{"formula": "BaMgO2", "sg": "P4/nmm, tetragonal", "xc": "r²SCAN", "static dielectric constant": 19.3}
{"formula": "SrAgCuGe2", "sg": "I-4m2, tetragonal", "xc": "PBEsol", "lowest zone-center optical phonon frequency (negative if imaginary) [cm⁻¹]": 53.23}
{"formula": "Ti3Fe2Zn", "sg": "P4/mmm", "xc": "HSEsol", "C33 [GPa]": 280.0, "C44 [GPa]": 124.8, "ν_VRH": 0.241, "polycrystalline P-wave velocity [km s⁻¹]": 7.149, "polycrystalline shear wave velocity [km s⁻¹]": 4.176, "Debye temperature from elastic wave velocities [K]": 585.1}
{"formula": "Y3As2Bi", "sg": "P-3m1, trigonal", "case": "(0001) biaxial strain, ε = +1.6%", "xc": "r²SCAN", "remark": "without LO-TO splitting", "highest phonon wavenumber at q = 0 (without LO–TO splitting) [cm⁻¹]": 198}
{"formula": "BePbSb2", "sg": "I-42d", "xc": "PET-OMAD-S (machine-learned potential)", "remark": "without LO-TO splitting", "highest phonon wavenumber at q = 0 (without LO–TO splitting) [cm⁻¹]": 494}
{"formula": "BaMgAg2V2O8", "sg": "P-3, trigonal", "xc": "HSE12s", "remark": "without LO-TO splitting", "highest phonon wavenumber at q = 0 (without LO–TO splitting) [cm⁻¹]": 938}
{"formula": "Cu2InGaW4O16", "sg": "C2, monoclinic", "xc": "PBEsol", "formation enthalpy [eV/atom]": -1.87}
{"formula": "Rb6OTe2", "sg": "Fm-3m", "xc": "r²SCAN", "calculated electronic band gap [eV]": 1.82}
{"formula": "ordered PbGe0.5Sn0.5", "sg": "R-3m, rhombohedral", "xc": "PBEsol", "remark": "without LO-TO splitting", "highest phonon wavenumber at q = 0 (without LO–TO splitting) [cm⁻¹]": 225}
{"formula": "LaNiPdAs2", "sg": "I-4m2, tetragonal", "case": "(110) biaxial strain, ε = +1.5%", "xc": "PBEsol", "out-of-plane strain normal to (110) [%]": -1.537}
{"formula": "Ti4C5", "sg": "I4/m", "xc": "LDA", "mean atomic volume [Å³ per atom]": 10.6}
{"formula": "IrRh2Al3", "sg": "Cmmm, orthorhombic", "xc": "PET-OMat-S (machine-learned potential)", "lowest zone-center optical phonon frequency (negative if imaginary) [cm⁻¹]": 113.6}
{"formula": "Cr2GaC", "sg": "C2/m, monoclinic", "xc": "PBEsol", "remark": "doubtful: it relaxed to a cell whose proportions differ from the given one's by over 8%; without LO-TO splitting", "highest phonon wavenumber at q = 0 (without LO–TO splitting) [cm⁻¹]": 713}
{"formula": "SiSnGe2O8", "sg": "Imm2, orthorhombic", "xc": "PET-MAD-S 1.6 (machine-learned potential)", "compression modulus [GPa]": 241}
{"formula": "Zr2Ti2Pd3PtSi4", "sg": "Fmm2, orthorhombic", "xc": "r²SCAN+D3(BJ)", "electron effective mass m* [m_0]": 0.97}
{"formula": "InAl4N2As3", "sg": "I-4m2, tetragonal", "case": "using the GaAl4N2As3 cell parameters", "xc": "r²SCAN", "remark": "without LO-TO splitting", "highest phonon wavenumber at q = 0 (without LO–TO splitting) [cm⁻¹]": 571}
{"formula": "GaAlP2", "sg": "I-42d", "case": "-1.5% biaxial strain in the (001) plane", "xc": "PBEsol on HSE06 bands+SOC", "orientation-averaged electron mobility at 300 K [cm² V⁻¹ s⁻¹]": 401.9, "electron mobility at 300 K averaged over directions in the strained plane [cm² V⁻¹ s⁻¹]": 329.4, "μe,⊥(300 K) along the strain-plane normal [cm² V⁻¹ s⁻¹]": 547.0, "p-type carrier mobility at 300 K (orientational average) [cm² V⁻¹ s⁻¹]": 235.1, "hole mobility at 300 K averaged over directions in the strained plane [cm² V⁻¹ s⁻¹]": 244.3, "hole mobility perpendicular to the strained plane at 300 K [cm² V⁻¹ s⁻¹]": 216.7}
{"formula": "BeZnTe2", "sg": "Pmn21, orthorhombic", "case": "+1.2% [001] uniaxial strain", "xc": "PBEsol", "lowest zone-center optical phonon frequency (negative if imaginary) [cm⁻¹]": 51.63, "mean high-frequency relative permittivity": 8.269, "orientationally averaged refractive index in the long-wavelength limit": 2.876}
{"formula": "F", "sg": "Cmce, orthorhombic", "case": "under 1 GPa pressure", "xc": "HSE06+D3", "calculated smallest direct gap [eV]": 6.419}
{"formula": "γ-MoC", "sg": "P-6m2", "case": "+2% biaxial strain in the (10-10) plane", "xc": "r²SCAN", "remark": "without LO-TO splitting", "highest phonon wavenumber at q = 0 (without LO–TO splitting) [cm⁻¹]": 575}
{"formula": "Li2CdSiSe4", "sg": "I-4, tetragonal", "case": "-0.8% [100] uniaxial strain", "xc": "PBEsol", "strain-induced change in total energy [meV atom⁻¹]": 0.128, "stress along the uniaxial loading direction (positive for tension) [GPa]": -0.213}
{"formula": "stannite Cu2HgSnSe4", "xc": "HSE12", "mean atomic volume [Å³ per atom]": 24.8, "experiment": "volume = 24.25 Å³/atom (diffraction)"}
{"formula": "Ta2AlC", "sg": "R-3m, rhombohedral", "xc": "HSE06", "remark": "without LO-TO splitting", "highest phonon wavenumber at q = 0 (without LO–TO splitting) [cm⁻¹]": 713}
{"formula": "Sr2Sb5As", "sg": "Cm", "xc": "rev-vdW-DF2", "remark": "doubtful: it includes the strain energy of another functional's geometry", "formation enthalpy [eV/atom]": -0.45}